{"formula": "NiCu2In4", "sg": "R-3m", "xc": "AM05", "volume per atom [Å3/atom]": 19.1}
{"formula": "rhombohedral ScAlN2", "sg": "R3m", "case": "at 12 GPa", "xc": "PBE0", "calculated direct gap E_g,dir [eV]": 5.182}
{"formula": "Zr2Au3", "sg": "P4/nmm", "xc": "r2SCAN meta-GGA", "frequency of the lowest Γ-point optical mode (negative values denote imaginary frequencies) [cm-1]": 40.44}
{"formula": "tetragonal Co2Ni2GeSi", "sg": "P4mm", "xc": "DFT (PBEsol)", "calculated band gap [eV]": 0.00}
{"formula": "hexagonal H (hydrogen)", "sg": "P6_3/mmc", "case": "at 1 GPa", "xc": "r²SCAN+D3(BJ)", "remark": "without LO-TO splitting", "maximum zone-center phonon frequency (no LO-TO splitting) [cm-1]": 4447}
{"formula": "monoclinic CuC2N2S2", "sg": "C2/m", "xc": "r²SCAN+rVV10", "mean distance between the copper site and the 2 closest atoms [Å]": 1.863}
{"formula": "rhombohedral SnZrCl6", "sg": "R-3", "xc": "DFT (PBEsol)", "remark": "without LO-TO splitting", "maximum zone-center phonon frequency (no LO-TO splitting) [cm-1]": 321}
{"formula": "monoclinic Pt4S2SeOTe4", "sg": "Cm", "xc": "optPBE-vdW", "DOS within ~0.4 eV of E_F [states/eV per atom]": 0.299, "mixing energy relative to Pt2SSeTe2 and Pt2SOTe2 in the P3m1 structure [meV/atom]": 17.98}
{"formula": "tetragonal ScZnIn2", "sg": "P4/mmm", "xc": "PET-OMAD-S (machine-learned potential)", "frequency of the lowest Γ-point optical mode (negative values denote imaginary frequencies) [cm-1]": 89.86}
{"formula": "monoclinic Ti2Ni2Pd", "sg": "C2/m", "xc": "PET-OMat-S (machine-learned potential)", "compression modulus [GPa]": 157}
{"formula": "Be3ZnSeTe3", "sg": "Pm", "case": "-1% biaxial strain in the (100) plane", "xc": "r2SCAN meta-GGA", "volume per atom [Å3/atom]": 22.4}
{"formula": "rhombohedral Au3VSSe3", "sg": "R3m", "case": "on the lattice of Ag3VSSe3", "xc": "HSE06 hybrid DFT", "calculated direct gap E_g,dir [eV]": 1.479}
{"formula": "orthorhombic Mo3Mn3Ir3Si2Ge", "sg": "Imm2", "xc": "PBEsol+DMFT", "calculated band gap [eV]": 0.00}
{"formula": "orthorhombic CaAg2GeS4", "sg": "I222", "xc": "r2SCAN meta-GGA", "density ρ [g cm⁻³]": 4.330, "average nearest-neighbor distance [Å]": 2.377, "a [Å]": 6.845, "b-axis lattice constant [Å]": 7.149, "lattice constant c [Å]": 7.158, "mean distance between the calcium site and the 8 closest atoms [Å]": 3.156}
{"formula": "monoclinic C2HgN2S2", "sg": "P2_1/c", "xc": "GLLB-SC", "calculated direct gap E_g,dir [eV]": 4.218}
{"formula": "cubic K2ScO6Cl", "sg": "Fm-3m", "xc": "SCAN+rVV10", "remark": "doubtful", "hole effective mass m_h* harmonically averaged over directions [m0]": 1.622}
{"formula": "Ba4Pt", "sg": "P2/m", "xc": "DFT (PBEsol)", "formation enthalpy [eV per atom]": -0.40}
{"formula": "rhombohedral HgCd4Se5", "sg": "R3m", "xc": "r²SCAN+D4", "formation enthalpy [eV per atom]": -0.64}
{"formula": "monoclinic K2AcLaSe4", "sg": "P2/m", "xc": "HSE06 hybrid DFT", "calculated band gap [eV]": 3.15}
{"formula": "trigonal Li3ScAs2", "sg": "P-3m1", "case": "on the lattice of Li3GdAs2", "xc": "r2SCAN meta-GGA", "frequency of the lowest Γ-point optical mode (negative values denote imaginary frequencies) [cm-1]": 95.95}
{"formula": "orthorhombic Ga5AlP4Sb2", "sg": "Pmm2", "xc": "HSE06 hybrid DFT", "d_max from Ga to its first coordination shell [Å]": 2.608}
{"formula": "rhombohedral Ca2RuZn3", "sg": "R-3m", "xc": "TPSS", "formation enthalpy [eV per atom]": -0.20}
{"formula": "rhombohedral MgSnTe2", "sg": "R-3m", "case": "at 2 GPa", "xc": "HSE12s", "calculated band gap [eV]": 0.00}
{"formula": "tetragonal YNiGe", "sg": "P4/nmm", "xc": "PBEsol+DMFT", "largest local d moment surviving at long times in the paramagnet [μ_B]": 0.125, "maximum short-time (τ = 0) d-shell moment [μ_B]": 1.001, "quasiparticle mass enhancement factor m*/m_b": 1.221}
{"formula": "tetragonal NbIr", "sg": "P4/mmm", "xc": "HSE06 hybrid DFT", "volume per atom [Å3/atom]": 15.6, "measured": "volume 15.68 Å³/atom (diffraction)"}
{"formula": "monoclinic HfSnSe2Te2", "sg": "C2/m", "xc": "DFT-LDA", "DOS within ~0.4 eV of E_F [states/eV per atom]": 0.201}
{"formula": "SrCdO2", "sg": "R-3m", "xc": "DFT (PBEsol)", "electron effective mass m* [m0]": 0.26}
{"formula": "trigonal Ta2Nb4C3N3", "sg": "P3m1", "xc": "DFT-LDA", "DOS within ~0.4 eV of E_F [states/eV per atom]": 0.392}
{"formula": "orthorhombic La2AlSn", "sg": "Amm2", "xc": "TPSS", "DOS within ~0.2 eV of E_F [states/eV per atom]": 1.042, "average electron speed at the Fermi level [10⁵ m/s]": 2.297}
{"formula": "tetragonal VCoGa2", "sg": "P4/mmm", "xc": "r2SCAN meta-GGA", "volume per atom [Å3/atom]": 12.7}
{"formula": "tetragonal W3Mo", "sg": "P4/nmm", "xc": "HSE06 hybrid DFT", "formation enthalpy [eV per atom]": 0.00}
{"formula": "KLiCu2Br4", "sg": "I222", "xc": "DFT-LDA", "direction-averaged optical dielectric constant": 3.629, "isotropically averaged refractive index n(λ → ∞)": 1.905}